orthorhombic AgCNS (space group Pnnm) by RS-DDH => theoretical widest gap near the Fermi level 4.462 eV, theoretical gap between filled and empty levels 4.462 eV [expt.: AgCNS (C2/c): band gap = 3.4 eV (powder, nanostructure, diffuse reflectance)]
Pt3Al (space group Pm-3m), Pd substituting for Al, 25% Pd by MS0 => density of states within about 0.4 eV of the Fermi level 0.783 states/eV per atom